{"formula": "D024 TiNi3", "xc": "r2SCAN+rVV10", "formation energy [eV per atom]": -0.47, "expt.": "formation enthalpy -138.8 kJ/mol, or -0.35964 eV/atom (298 K)"}
{"formula": "rock-salt LiH", "xc": "BLYP", "remark": "of the electrons alone, at long wavelengths", "refractive index": 1.98, "birefringence": 0.000, "expt.": "refractive index 1.9 (prism indices at 436-589 nm extrapolated to infinite wavelength)"}
{"formula": "Na2ZnGe2Se6", "sg": "I4/mcm, tetragonal", "case": "on the r2SCAN+rVV10 structure", "xc": "G0W0 from HSE06", "computed band gap [eV]": 2.99, "expt.": "Na2ZnGe2Se6 (tetragonal): band gap 2.36 eV"}
{"formula": "BiO(IO3)", "sg": "Pca21, orthorhombic", "xc": "rVV10", "formation energy [eV per atom]": -0.92}
{"formula": "Li3NiCoMnO6", "sg": "C2, monoclinic", "xc": "LDA", "remark": "the highest of several in any direction", "LO phonon at Γ [cm⁻¹]": 626}
{"formula": "C14 LaOs2", "xc": "rev-vdW-DF2", "spin moment of Os [μB]": 0.00}
{"formula": "Zr2Co", "sg": "I4/mcm, tetragonal", "xc": "rev-vdW-DF2", "magnetic moment [μB per atom]": 0.00}
{"formula": "chalcopyrite CdSnP2", "sg": "I-42d, tetragonal", "xc": "r²SCAN", "Debye temperature [K]": 288, "expt.": "Debye temperature 264 K (chalcopyrite)"}